Calculated properties

PET-OMat-S (machine-learned potential) run on MnP-type FeP (Pnma), Se substituting for P, under +4.5% of biaxial strain in the (001) plane, 1 in 16 finished: energy of substitution = 1.18 eV
GGA-PBEsol run on Ta2VC3 (Immm), (010) surface, 6.5 Å film finished: electron work function = 3.73 eV
GGA-PBE run on LaYScAlO6 (I-4, #82) (remark: doubtful: it includes the strain energy of another functional's geometry) finished: mixing enthalpy with respect to I-42m LaYAl2O6 and I-42m LaYSc2O6 = -2.339 meV/atom
GGA-PBEsol run on CuSiO3 (Cm, #8) finished: formation enthalpy = -1.68 eV per atom
GGA-PBE run on Pt3Ga7 (Im-3m) finished: mean density of states in a window of roughly ±0.4 eV centred on E_F = 0.228 states/eV per atom
r²SCAN run on NbVC(11-20) slab (P3m1, #156), thickness t = 6.0 Å finished: mean density of states in a window of roughly ±0.2 eV centred on E_F = 0.858 states/eV per atom
GGA-PBE run on NbNiAl2(100) slab (I-4m2, #119), thickness t = 7.5 Å finished: mean density of states in a window of roughly ±0.2 eV centred on E_F = 0.894 states/eV per atom
GGA-PBEsol run on MgZn3O4 (Pm, #6), point defect Ni_Zn (site 2 of 6), substitution level 1/12 finished: total spin moment m_s of the cell = 2.062 μB, largest atomic spin magnetic moment = 1.531 μB
GGA-PBEsol run on ZnSb2O6(100) slab (P4_2/mnm, #136), thickness t = 9.4 Å finished: ⟨d_NN⟩ = 1.972 Å, slab thickness between the outermost nuclei = 9.290 Å, separation of the closest pair of atoms = 1.895 Å
SevenNet-0 (machine-learned potential) run on Sc4AlN5(100) slab (C2/m, #12), thickness t = 9.0 Å finished: surface energy per unit area = 2.92 J/m²
GGA-PBE run on Hf3ZrN4 (Cm, #8) finished: a = 6.335 Å, b lattice parameter = 10.93 Å, c-axis length = 3.167 Å, volumetric mass density = 11.94 g/cc, ⟨d_NN⟩ = 2.274 Å, Zr–neighbour distance averaged over the 6 closest atoms = 2.298 Å
GGA-PBE run on NaHg2(10-10) slab (P6/mmm, #191), thickness t = 17.9 Å finished: mean density of states in a window of roughly ±0.2 eV centred on E_F = 0.385 states/eV per atom
r²SCAN run on Ge2STe (Cm, #8), neutral point defect V_S, 36-atom simulation cell finished: computed occupied-unoccupied gap = 0.000 eV
r²SCAN+D3(BJ)-ATM run on Mo2SeTe3 (P3m1, #156), point defect Br_Se, substitution level 1/4 finished: energy of substitution = 0.84 eV
GGA-PBEsol run on InGaN2 (Pmn21) finished: computed E_gap = 0.29 eV; vs observed: In0.5Ga0.5N (alloy, wurtzite, P63mc): band gap 1.75 eV (film, 295 K, optical absorption)
GGA-PBEsol run on Sn2SiGe3 (P3m1, #156) finished: Debye characteristic temperature from elastic data = 297.9 K
r²SCAN run on TaV2MoO6 (R3, #146) (remark: doubtful: the run may have ended in a false, metastable or unconverged electronic or spin state) finished: formation enthalpy = -2.36 eV per atom
revPBE run on Ga3Te4 (Fd-3m, #227) finished: mean density of states in a window of roughly ±0.4 eV centred on E_F = 0.307 states/eV per atom
DFT-LDA run on Cu3Sn (P6_3/mmc, #194) finished: mean density of states in a window of roughly ±0.2 eV centred on E_F = 0.259 states/eV per atom
GGA-PBEsol run on Ti5C2N3 (C2/m), (100) surface, 8.7 Å film (remark: doubtful: it includes the strain energy of another functional's geometry) finished: surface energy per unit area = 4.33 J/m²
GGA-PBEsol run on AuNiO2 (P6_3/mmc, #194), neutral point defect V_O, 32-atom simulation cell (remark: doubtful) finished: mean density of states in a window of roughly ±0.4 eV centred on E_F = 0.492 states/eV per atom, electron spin polarization in an energy window around E_F = 22.59 %, total spin moment m_s of the cell = 4.807 μB, largest atomic spin magnetic moment = 1.093 μB
GGA-PBEsol run on HfRe2(10-10) slab (P6_3/mmc, #194), thickness t = 9.0 Å finished: electron work function = 4.09 eV
DFT-LDA run on AlSb (F-43m, #216), neutral point defect V_Al, 32-atom simulation cell (remark: doubtful: the moment doesn't fit the electron count, so bands are partly filled on this k-mesh) finished: total spin moment m_s of the cell = 1.8 μB, largest atomic spin magnetic moment = 0.265 μB
GGA-PBEsol run on WC-type VN (P-6m2) (remark: doubtful) finished: mean density of states in a window of roughly ±0.2 eV centred on E_F = 0.158 states/eV per atom